Task: estimate the r2SCAN result for SnGeCSi5 [P222] (-3% uniaxial strain along [001]).
Answer: calculated electronic band gap 0.00 eV

Q: What does r2SCAN give for MoWY2Si2C [Cm] (-1% uniaxial deformation along [001])?
A: The lattice parameter along the a axis is 11.03 Å, the b-axis length is 3.852 Å, the lattice parameter c is 7.060 Å, the crystal density is 7.124 g/cm3, the nearest-neighbor distance averaged over all atoms is 2.307 Å and the shortest bond length from C to its first coordination sphere is 1.995 Å.

Q: What does TM give for BiPbIn [Pnma] (remark: doubtful)?
A: The average DOS within approximately ±0.4 eV of the Fermi level is 0.496 states/eV per atom.

Q: What does WC give for Pt2Nb [Fd-3m] (lattice parameters set to NbNi2 values)?
A: The average DOS within approximately ±0.2 eV of the Fermi level is 0.775 states/eV per atom.

Task: estimate the r2SCAN result for Zr5WZn2 [I4/mmm] (on the lattice of Ti5WZn2).
Answer: bulk modulus 215 GPa

As measured, unstrained ZnSe (phase not stated) has a hole mass of 0.6 m_e (300 K, zincblende and wurtzite not distinguished).
Q: What does GLLB-SC give for hexagonal zinc monoselenide (-1.5% uniaxial deformation along [11-20])?
A: The orientationally averaged effective hole mass (harmonic average) is 0.344 m_0.

Task: estimate the r2SCAN result for PdCo2Fe2Ni2 [Pm] (Pm configuration, 46% heteroatomic pairs).
Answer: average DOS within approximately ±0.4 eV of the Fermi level 0.892 states/eV per atom, spin polarisation of the electronic states near the Fermi level -70.12 % and maximum atom-resolved spin moment 2.885 Bohr magnetons

Task: estimate the EV93 result for NbPt2Se4Te2 [Cm] (+1% uniaxial strain along [010]).
Answer: calculated electronic band gap 0.00 eV

Q: What does r²SCAN+rVV10 give for TaZrTiSe6 [P3m1] (biaxially strained by +3% in the (0001) plane)?
A: The strain component in the direction normal to (0001) is -1.510 %.

Q: What does PBEsol give for AsNO [I212121] (lattice parameters set to PNO values)?
A: The transverse sound velocity vt of the polycrystalline aggregate is 2.185 km/s and the elastic Debye temperature θD is 314.9 K.

In the lab, unstrained Ga2Se3 (β, Cc) shows a band gap of 1.98 eV (300 K, electrical).
Task: estimate the HSE06 result for beta-gallium sesquiselenide [Cc] (-0.5% uniaxial deformation along [010]).
Answer: calculated smallest valence-to-conduction band gap at the same k-point 2.116 eV, energy relative to the unstrained structure 0.130 meV atom⁻¹ and tension-positive uniaxial stress -0.225 GPa

Task: estimate the PBEsol result for La2AgAs2O [C2/m] (+1.6% uniaxial strain along [001]).
Answer: calculated electronic band gap 0.00 eV

Task: estimate the PET-OMat-S (machine-learned potential) result for AuNi2Te6 [P-31m].
Answer: mean atomic volume 24.2 A^3/atom

Task: estimate the rev-vdW-DF2 result for Al4S2Se3Te [Pm].
Answer: mean atomic volume 22.6 A^3/atom

Q: What does TM give for NbZnF6 [Fm-3m] (biaxially strained by -0.5% in the (001) plane) (remark: doubtful: the average over energy may be far from the value at the Fermi level itself, and can even change the other way)?
A: The average DOS within approximately ±0.2 eV of the Fermi level is 1.831 states/eV per atom.

Task: estimate the HSE06+D3 result for YZnPTe [R-3m].
Answer: crystal density 5.146 g/cm3, nearest-neighbor distance averaged over all atoms 2.698 Å, lattice parameter along the a axis 4.110 Å, lattice parameter c 41.40 Å and average distance from the Te site to its 3 nearest neighbors 2.927 Å

Q: What does PET-OMAD-S+D3(BJ) (machine-learned potential) give for InNa3Cl6 [R-3]?
A: The shear modulus (VRH average) is 10.55 GPa, the aggregate Young's modulus Y (VRH) is 27.90 GPa, the second-order elastic constant C11 is 37.73 GPa, the second-order elastic constant C12 is 18.49 GPa, the second-order elastic constant C13 is 20.82 GPa and the second-order elastic constant C33 is 40.30 GPa.

Task: estimate the r2SCAN result for GaZnNi4Hf2 [P-3m1].
Answer: calculated electronic band gap 0.00 eV

Task: estimate the rMS-RPBEl result for Co2RhIr3W4 [C2] (lattice parameters set to Ru4Ir3RhCo2 values).
Answer: average DOS within approximately ±0.2 eV of the Fermi level 0.738 states/eV per atom

Q: What does EAM (force field) give for Cu8Ag [I4/mmm]?
A: The shear modulus (VRH average) is 31.76 GPa, the aggregate Young's modulus Y (VRH) is 87.36 GPa, the second-order elastic constant C11 is 155.6 GPa, the second-order elastic constant C12 is 67.50 GPa, the second-order elastic constant C13 is 117.8 GPa and the second-order elastic constant C33 is 183.3 GPa.

Task: estimate the rev-vdW-DF2 result for Pt5SSe8Te [P3m1] (biaxially strained by +1.5% in the (0001) plane).
Answer: average DOS within approximately ±0.4 eV of the Fermi level 0.309 states/eV per atom, energy relative to the unstrained structure 4.757 meV atom⁻¹ and average of the two in-plane principal stresses (tension taken as positive) 2.527 GPa

Task: estimate the rVV10 result for TiCl2 [Fmm2] (remark: doubtful).
Answer: orientationally averaged effective hole mass (harmonic average) 0.976 m_0

Task: estimate the LDA result for MoCo2Al [Fm-3m] (spins parallel) (remark: doubtful).
Answer: mean atomic volume 12.0 A^3/atom

When InGaS3 (P61) is measured, the band gap is 2.73 eV (imaging spectroscopic ellipsometry).
Task: estimate the LDA result for InGaS3 [R3m].
Answer: calculated smallest valence-to-conduction band gap at the same k-point 0.637 eV

Task: estimate the r2SCAN result for AlCdCu4 [C2/m].
Answer: bulk modulus 130 GPa

Task: estimate the r2SCAN result for Mg2VO3 [Immm] (+1% uniaxial strain along [010]).
Answer: conduction-band effective mass 0.38 m_0

Q: What does TPSSh give for CsKH2Cl4 [I422]?
A: The mean atomic volume is 29.2 A^3/atom.

Q: What does DD-r²SCANH give for Li9BiSb2 [Immm] (-1.5% biaxial strain in the (001) plane) (remark: doubtful: the step to a band edge, which was taken from another method's bands, may not hold here)?
A: The calculated electronic band gap is 1.41 eV.

Q: What does HSE06+D3(BJ) give for YLaH2I4 [C2/m] (remark: doubtful: it includes the strain energy of another functional's geometry)?
A: The ΔEf is -1.69 eV atom⁻¹.

Q: What does r2SCAN give for CdSc2Ni [P4/mmm]?
A: The average DOS within approximately ±0.2 eV of the Fermi level is 0.669 states/eV per atom and the Fermi velocity averaged over the Fermi surface is 4.605 10⁵ m/s.

Experimentally, C8H16N2O8S2 (P-1) has a = 5.254, b = 6.59, c = 10.342 Å (single crystal, 125 K, single-crystal X-ray diffraction, on the paper's own axes).
Q: What does r²SCAN+D3(BJ) give for C8H16N2O8S2 [P-1] (at p = 2 GPa) (remark: doubtful: two programs disagree under rVV10)?
A: The lattice parameter along the a axis is 5.155 Å.

Task: estimate the PBEsol result for CoIr2Mo [Ama2].
Answer: ΔEf -0.26 eV atom⁻¹